Simulation summary

HSE06 gives rhombohedral HgSi6O12 in R-3, #148 a computed band gap of 5.73 eV. Experimentally, CeNbO4 (C2/c) has an optical gap of 3.25 eV (from a fit with excitons, not a Tauc plot, at room temperature, by diffuse reflectance, on a powder). r2SCAN gives monoclinic cerium niobate a computed band gap of 0.58 eV. HSE06 gives Y3InSb4O16 in P2/c a computed band gap of 3.77 eV. DD-r²SCANH with spin-orbit coupling predicts that Ba2HOI in Cmme has a computed band gap of 5.40 eV. r2SCAN predicts that rhombohedral Ti3O in R-3, #148 has a computed band gap of 0.00 eV. r²SCAN+rVV10 gives orthorhombic Sb2O2(CO3) in C222_1, #20 a computed band gap of 2.73 eV. r2SCAN predicts that monoclinic TlBa2TaO6 in C2/m, #12 has a computed band gap of 2.77 eV. HSE06 gives Rb2O2 in P-62m a computed band gap of 3.80 eV.